First-principles data

WMoN2 [Pmm2] | vdW-DF-cx | energy of formation: -0.65 eV/atom
Pb2ScNbO6 [Pmm2] | rev-vdW-DF2 | calculated smallest direct gap: 2.425 eV; vs measured: Pb2ScNbO6 (alloy, Pm-3m): band gap = 3.2 eV (optical absorption edge)
AlBN2 [Pmm2, #25], at 3 GPa | LDA | calculated smallest direct gap: 2.495 eV
Ga2ScBN4 [Cm] | GGA-PBEsol | volume: 10.5 Å³/atom
Al2SiO5 [Cmcm] | GGA-PBEsol | volume: 9.3 Å³/atom; vs measured: Al2SiO5 (P-1): volume = 9.19 Å³/atom (diffraction)
BaSrZr2O6 [Amm2, #38], +0.5% uniaxial deformation along [001] | HSE06@PBE | calculated smallest direct gap: 5.450 eV
In4As2NSb [Pm] | PET-OMat-S (machine-learned potential) | volume: 27.1 Å³/atom
ScInN2 [I41/amd] | SevenNet-0+D3(BJ) (machine-learned potential) (remark: without LO-TO splitting) | top optical phonon: 460 cm-1
SnSi3O8 [Cmmm, #65], -1.2% uniaxial deformation along [100] | GGA-PBEsol | energy relative to the unstrained cell: 2.111 meV/atom | uniaxial stress, positive in tension: -5.932 GPa
Ga3ScO6 [R3] | GGA-PBE | density: 5.523 g/cm³ | mean distance to the nearest neighbour: 1.964 Å | lattice constant a: 5.133 Å | lattice constant c: 13.84 Å | mean distance from the Sc site to its 6 nearest neighbours: 2.125 Å
Ba2PTaO6 [P4/mmm, #123] | r²SCAN | density of states within about 0.2 eV of the Fermi level: 0.045 states/eV per atom
HgS [P63mc, #186] | PET-OMat-S (machine-learned potential) | shear modulus (Hill average): 16.60 GPa | Young's modulus (Hill average): 44.64 GPa | elastic constant C11: 71.30 GPa | elastic constant C12: 40.32 GPa | elastic constant C13: 30.99 GPa | elastic constant C33: 82.54 GPa
β-Y2Si2O7 [C2/m] | HSE06@PBE | calculated band gap: 6.64 eV
HfO2 [Pbca, #61], (001) biaxial strain, ε = +0.8% | GGA-PBE | mean in-plane stress, positive in tension: 3.462 GPa
alpha-quartz SiO2 [P3221, #154] | r2SCAN+D3(BJ) (remark: doubtful: it includes the strain energy of another functional's geometry) | energy relative to the P41212 structure: -14.16 meV/atom
Ti5HfCN5 [Cm] | GGA-PBE | shortest distance from Hf to its first shell of neighbours: 2.196 Å | longest distance from Hf to its first shell of neighbours: 2.212 Å
InGa3O6 [R3, #146], (0001) biaxial strain, ε = +1.2% | GGA-PBEsol | strain normal to the (0001) plane: -0.969 %
MnS [P63/mmc, #194], -1.6% uniaxial deformation along [11-20] | PET-OMat-S (machine-learned potential) | volume: 14.9 Å³/atom; vs measured: unstrained MnS (F-43m): volume = 21.95 Å³/atom (diffraction)
VB2 [P6/mmm], on the lattice of TiB2 | GGA-PBE | density of states within about 0.2 eV of the Fermi level: 0.544 states/eV per atom | mean Fermi velocity: 4.018 10⁵ m/s | Drude plasma energy (mean over directions): 5.513 eV | Drude plasma energy (in the basal plane): 5.194 eV | Drude plasma energy (along c): 6.103 eV | resistivity times mean free path, ρλ (mean over directions): 7.288 10⁻¹⁶ Ω m²
CoPt [Pm-3m], on the lattice of CoFe | RPBE | density of states within about 0.2 eV of the Fermi level: 1.666 states/eV per atom | spin polarisation near the Fermi level: -67.49 % | largest spin moment on one atom: 1.755 μB; vs measured: unstrained CoPt (CuAuI type, P4/mmm): ordered moment = 1.6 μB (for Co, atomically ordered)
SnPbSSe [R3m] | GGA-PBEsol | bulk modulus: 57 GPa
MgPbSn [Fmmm, #69] | GGA-PBEsol | volume: 25.7 Å³/atom
Co4AlSiO8 [F-43m, #216], +2.4% uniaxial deformation along [111] | PET-OMat-S (machine-learned potential) | energy relative to the unstrained cell: 3.644 meV/atom | uniaxial stress, positive in tension: 5.068 GPa
Si2GeSn [Cm, #8], -1% uniaxial deformation along [100] | GFN1-xTB (tight binding) | energy relative to the unstrained cell: 0.413 meV/atom | uniaxial stress, positive in tension: -0.614 GPa
Ta2Nb3C2N3 [Amm2, #38], (001) biaxial strain, ε = +1% | RPBE | density of states within about 0.2 eV of the Fermi level: 0.507 states/eV per atom
cubic BaZrO3 [Pm-3m], +2% biaxial strain in the (111) plane | MACE-MPA-0 (machine-learned potential) | volume: 15.8 Å³/atom; vs measured: unstrained BaZrO3 (Pm-3m): volume = 14.73 Å³/atom (diffraction)
crednerite CuMnO2 | PW91 (remark: not the ground state; doubtful) | density of states within about 0.2 eV of the Fermi level: 0.073 states/eV per atom | spin polarisation near the Fermi level: 83.27 %
GaAl5Sb6 [Pm, #6], sheared by +2.25% between the [010] and [100] axes | GGA-PBEsol | calculated band gap: 0.73 eV
Sc3InN4 [Cmmm, #65], (001) biaxial strain, ε = +1.2% | PET-OMat-S (machine-learned potential) | volume: 12.1 Å³/atom
rock-salt PbTe [Fm-3m] | LDA (remark: without LO-TO splitting) | top optical phonon: 25 cm-1; vs measured: highest zone-centre phonon = 18 cm⁻¹ (rock salt, 5 K, optical spectroscopy)
Co4FePt3 [I4/mmm, #139], (001) biaxial strain, ε = +3% | PET-OMat-S (machine-learned potential) | energy relative to the unstrained cell: 17.47 meV/atom | mean in-plane stress, positive in tension: 6.610 GPa
Nb3Te4 [P63/m, #176] | r²SCAN | density of states within about 0.4 eV of the Fermi level: 0.417 states/eV per atom | shear modulus (Hill average): 38.26 GPa | Young's modulus (Hill average): 95.05 GPa | elastic constant C11: 91.12 GPa | elastic constant C12: 32.06 GPa | elastic constant C13: 47.89 GPa